Calculated properties

CsCl-type cobalt monosilicide in Pm-3m, No. 221 (ε_biax = -0.75% in the (001) plane) was studied in r²SCAN+SOC (remark: doubtful: the average over energy may be far from the value at the Fermi level itself, and can even change the other way), where its average DOS within approximately ±0.2 eV of the Fermi level equals 0.527 states/eV per atom.
LiFe2Si in Fm-3m was studied in WC, where its lowest optical phonon frequency at Γ (imaginary shown as negative) equals 214.2 1/cm.
the cesium strontium magnesium sulfide Cs2SrMg2S4 in C2/m, No. 12 (ε_biax = -1.6% in the (001) plane) was studied in HSE06, where its calculated minimum direct band gap equals 3.784 eV, its strain energy equals 3.112 meV/atom and its mean in-plane stress (negative in compression) equals -1.066 GPa.
ordered SrMgSi0.5Ge0.5 in P4mm, No. 99 (under uniaxial strain of -0.75% in the [110] direction) was studied in PET-OMAD-S (machine-learned potential), where its strain energy equals 0.332 meV/atom and its uniaxial stress (+ tensile, − compressive) equals -0.574 GPa.
Within PBEsol, the Nb-Ni-Co compound Nb2Ni3Co in R-3m, No. 166 (pressure: 7.5 GPa) is found to have a ΔV/V0 of -2.874 %.
Sn3WS3Se5 in P3m1, No. 156 was studied in r²SCAN-L (remark: doubtful: it includes the strain energy of another functional's geometry), where its ΔHf equals -0.4 eV/atom.
Within BEEF-vdW, 9R-barium ruthenium trioxide is found to have a V/N of 14 Å³/atom. In experiments on it, the volume is 13.78 Å³/atom (diffraction).
ordered CaAuP0.5Sb0.5 in P3m1, No. 156 (pressure: 4 GPa) was studied in PBEsol, where its lowest optical phonon frequency at Γ (imaginary shown as negative) equals 59.98 1/cm.
the Mn-Pd-Cu compound Mn2Pd3Cu in P4/mmm, No. 123 was studied in PBEsol, where its cell parameter a equals 2.791 Å, its c-axis lattice parameter equals 10.47 Å, its density equals 10.03 g/cc and its average nearest-neighbor distance equals 2.624 Å.
Within PET-OMat-S (machine-learned potential), the Nb-Ta-Rh compound Nb2TaRh in P4/mmm, No. 123 (remark: without LO-TO splitting) is found to have a highest Γ-point phonon frequency of 226 1/cm.
CuAg in Pmmn was studied in PET-OMAD-S (machine-learned potential), where its ΔHf equals 0.1 eV/atom.
the titanium platinum silicide TiPtSi in F-43m, No. 216 (ε_biax = +0.5% in the (001) plane) was studied in r2SCAN, where its lowest optical phonon frequency at Γ (imaginary shown as negative) equals 254.2 1/cm, its mean κ_lat (T = 300 K) equals 28.16 W/m·K, its lattice contribution to the thermal conductivity normal to the c axis at 300 K equals 27.89 W/m·K, its κL along the c axis at 300 K equals 28.72 W/m·K and its mean phonon thermal conductivity κph at 300 K, excluding phonon-isotope scattering equals 29.51 W/m·K.